Calculated properties

Zn₂TiO₄ (zinc orthotitanate) (Imma)
functional: r2SCAN
K_0: 177 GPa
experiment: Zn2TiO4 (alloy, Fd-3m): bulk modulus = 162 GPa (synchrotron XRD in a diamond-anvil cell)

AgPS (Pnma)
functional: an optimally tuned hybrid with spin-orbit coupling
theoretical VBM–CBM gap: 1.02 eV

Y₂Ni₄AlSi₃ (P-4m2)
functional: PBEsol
blueshift of the highest-frequency Raman-active mode under 1% linear compression: 22.0 1/cm

NiIr₃(112) slab (I4/mmm)
functional: r2SCAN
WF: 5.34 eV

CuZn₂AlTe₄ (I-4)
functional: r2SCAN
K_0: 53 GPa

CaZn₂As₂ (P-3m1)
functional: Boltzmann equation in r²SCAN+rVV10
wave-like tunneling fraction of the lattice thermal conductivity at 300 K from the Boltzmann transport equation with r2SCAN: 3.03 %
ratio of maximum to minimum directional lattice thermal conductivity at 300 K from the Boltzmann transport equation with the r2SCAN functional: 1.64
smallest eigenvalue of the κ_L tensor at 300 K (r2SCAN-BTE): 3.65 W m-1 K-1
⟨Γ/ω⟩ (phonon BTE, r2SCAN, 300 K): 1.98 %
average lattice thermal conductivity at 300 K (r2SCAN+rVV10): 5.19 W m-1 K-1

Sc₃MgCd₄ (P4/mmm)
functional: r2SCAN
remark: the magnetic order is undecided
maximum local magnetic moment: 0.21 μB
magnetic polarization J: 0.00 T
unsigned degree of spin polarisation at E_F: 0.00 %
E(lowest non-FM order) − E(FM): -3 meV per magnetic atom

Sc₃Ge (Pm-3m)
functional: r²SCAN, from the Fermi surface
average plasma frequency ω_p: 3.33 eV